{"compound": "CuAu-ordered GaP0.5As0.5", "expt.": "GaP0.5As0.5 (alloy, F-43m): band gap 2.0 eV (300 K)", "method": "PBE+SOC", "computed band gap [eV]": 0.74}
{"compound": "ordered Al0.25In0.75N", "space_group": "Cm", "method": "HSE06@PBE", "computed band gap [eV]": 1.35}
{"compound": "ordered Zr0.5Ti0.5N", "space_group": "R-3m", "system": "at 5 GPa", "method": "WC", "computed band gap [eV]": 0.00}
{"compound": "AlGa5N6", "space_group": "P3m1", "system": "-2.4% biaxial strain in the (10-10) plane", "method": "HSE06@PBE", "computed band gap [eV]": 3.39}
{"compound": "TlGaTe2", "space_group": "I4/mcm", "system": "on the lattice of TlInTe2", "expt.": "unstrained TlGaTe2 (I4/mcm): band gap 1.2 eV (indirect)", "method": "HSE06@PBE", "computed band gap [eV]": 1.04}
{"compound": "ordered SbSBr0.25I0.75", "space_group": "Pm", "method": "GW (G0W0@PBE)", "remark": "doubtful: the step to a band edge, which was taken from another method's bands, may not hold here", "computed band gap [eV]": 2.14}
{"compound": "WTiC", "space_group": "P3m1", "method": "r2SCAN+rVV10", "computed band gap [eV]": 0.00}
{"compound": "PbGe2Te3", "space_group": "P-3m1", "system": "+1% biaxial strain in the (0001) plane", "method": "GGA-PBEsol", "computed band gap [eV]": 0.47}
{"compound": "SrCaCu2O4", "space_group": "I4/mmm", "system": "+1% biaxial strain in the (001) plane", "method": "GGA-PBEsol", "computed band gap [eV]": 0.00}
{"compound": "4H-SiC", "space_group": "P63mc", "system": "+2.4% uniaxial strain along [1-100]", "expt.": "unstrained SiC (4H, P63mc): band gap 3.27 eV", "method": "r²SCAN", "computed band gap [eV]": 2.47}
{"compound": "Pb2RbI5", "space_group": "I4/mcm", "system": "+0.75% biaxial strain in the (110) plane", "method": "PBE+D3(BJ)", "computed band gap [eV]": 1.95}
{"compound": "LiOH", "space_group": "P4/nmm", "system": "-1.5% uniaxial strain along [100]", "method": "GLLB-SC", "computed band gap [eV]": 8.32}
{"compound": "HgPb3STe3", "space_group": "P3m1", "method": "HSE03", "computed band gap [eV]": 0.00}
{"compound": "SnZrPbBaO6", "space_group": "F-43m", "method": "PBE0", "computed band gap [eV]": 5.17}
{"compound": "ordered Ge0.5Si0.5O2", "space_group": "P21", "system": "at 8 GPa", "method": "HSE06@PBE", "computed band gap [eV]": 6.46}
{"compound": "Ba2In2O5", "space_group": "Ima2", "system": "+1.5% uniaxial strain along [001]", "expt.": "Ba2In2O5 (Ima2): optical gap 2.94 eV (at an unstated temperature, by diffuse reflectance spectroscopy, on a polycrystal)", "method": "r²SCAN", "computed band gap [eV]": 1.36}